{"formula": "Nb₆Cr₈Co₈Ge₇", "sg": "Fm3̄m", "xc": "GGA-PBE", "unit cell dimension a [Å]": 11.54}
{"formula": "NbS3-I", "sg": "P-1", "xc": "HSE06+D3", "unit cell dimension a [Å]": 4.949, "b lattice parameter [Å]": 6.688, "lattice constant c [Å]": 9.271, "ρ [g/cm³]": 4.122, "average nearest-neighbor distance ⟨dNN⟩ [Å]": 2.229, "shortest S–neighbor distance in the first coordination shell [Å]": 1.990, "expt.": "a = 4.963, b = 6.73, c = 9.144 Å (single crystal, single-crystal X-ray diffraction, on the paper's own axes), density = 4.143 g/cm³ (distorted ZrSe3 type)"}